GW (G0W0@HSE06) run on Ag4Cl2IBr [Aem2] finished: calculated band gap Eg = 2.84 eV
r2SCAN run on La3Ag2NiSn3 [P-62m, no. 189] finished: formation enthalpy = -0.58 eV per atom
MACE-MPA-0 (machine-learned potential) run on Fe2Pd5 [Immm, no. 71] (remark: without LO-TO splitting) finished: highest phonon wavenumber at q = 0 (without LO–TO splitting) = 196 cm^-1
HSE06 run on Mg2Zn4SeTe5 [P3m1] finished: calculated direct gap Eg,dir = 1.677 eV, harmonic average of the effective mass of holes over crystal directions = 0.335 mₑ
mBEEF run on CuInTe2 [Pmn21] (remark: doubtful: the cell isn't fully relaxed) finished: formation enthalpy = -0.31 eV per atom [measured: CuInTe2 (I-42d): formation enthalpy = -107.1 kJ/mol, or -0.2775 eV/atom]
r²SCAN+rVV10 run on InSbSSe2 [P3m1], -1% uniaxial strain along [11-20] finished: E_onset (α = 10 μm⁻¹) = 1.761 eV, reflectance R at λ = 589 nm = 48.05 %, index of refraction at 589 nm = 4.637, extinction coefficient k at 589 nm = 1.982, index of refraction at 193 nm = 1.083, extinction coefficient k at 193 nm = 1.640
PBEsol run on ordered Mg0.2Zn0.8O [Immm, no. 71] finished: bulk modulus K = 181 GPa
HSE06+BSE run on 2H-ScCuO2 [P63/mmc, no. 194] finished: refractive index at 589 nm including excitonic effects = 2.509
WC run on TaRhCoZn [F-43m, no. 216] finished: lowest optical phonon frequency at Γ (imaginary shown as negative) = 169.8 cm^-1
r2SCAN run on Y2NiO4 [I4/mmm, no. 139] (remark: doubtful) finished: harmonic average of the effective mass of holes over crystal directions = 0.778 mₑ
DD-RSH-CAM run on Ga2Al4P5As [P3m1, no. 156], -4.5% equibiaxial strain in (0001) finished: calculated direct gap Eg,dir = 2.735 eV, 50th-percentile optical transition energy = 5.741 eV
PBEsol+D3(BJ) run on GaBP2 [P-4m2, no. 115] finished: Voigt–Reuss–Hill shear modulus = 81.16 GPa, Young's modulus E in the Hill approximation = 199.8 GPa, elastic tensor component C11 = 239.1 GPa, elastic tensor component C12 = 39.28 GPa, elastic tensor component C13 = 80.76 GPa, elastic tensor component C33 = 238.7 GPa
vdW-DF-cx run on Sn2Si5C [I-4, no. 82] finished: average volume per atom = 20.3 Å^3/atom
r2SCAN run on LiSmS2 [R-3m] finished: average volume per atom = 21.5 Å^3/atom
LDA run on TaPd [P4/nmm, no. 129] finished: density of electronic states g(E) within roughly 0.2 eV on either side of the Fermi level = 0.577 states/eV per atom, mean Fermi velocity ⟨vF⟩ = 4.370 10⁵ m/s
PET-MAD-S 1.6 (machine-learned potential) run on VB3 [R-3m, no. 166] finished: average volume per atom = 7.8 Å^3/atom
r2SCAN run on Cd2Ga2Sn3 [P-1, no. 2] finished: density of electronic states g(E) within roughly 0.2 eV on either side of the Fermi level = 0.372 states/eV per atom
r2SCAN run on Cd4HgS2Te3 [Cm, no. 8] finished: average volume per atom = 31.1 Å^3/atom
AM05 run on indium antimonide [P-6m2, no. 187] finished: calculated band gap Eg = 0.00 eV [measured: InSb (F-43m): band gap = 0.16 eV]
r²SCAN+D3(BJ) run on SiF4 [C2/c], -1% biaxial strain in the (001) plane finished: electron effective mass = 0.62 mₑ
SCAN+rVV10 run on Cs2RuI6 [Fm-3m, no. 225] finished: total magnetic moment per atom = 0.22 μ_B/atom
PET-OMAD-S+D3(BJ) (machine-learned potential) run on WMo2Se6 [P-6m2, no. 187], +1.5% equibiaxial strain in (0001) finished: elastic strain energy = 6.206 meV/atom, mean in-plane normal stress in the tension-positive convention = 3.345 GPa
PBEsol+DMFT run on Mn2Ga5 [P4/mbm, no. 127], +1.2% equibiaxial strain in (110) finished: maximum dynamically screened moment of a d shell in the paramagnetic state = 2.061 μ_B, maximum instantaneous local moment of a d shell = 2.685 μ_B
GFN1-xTB (tight binding) run on GaAl4As4Sb [I-4m2, no. 119] finished: average volume per atom = 22.9 Å^3/atom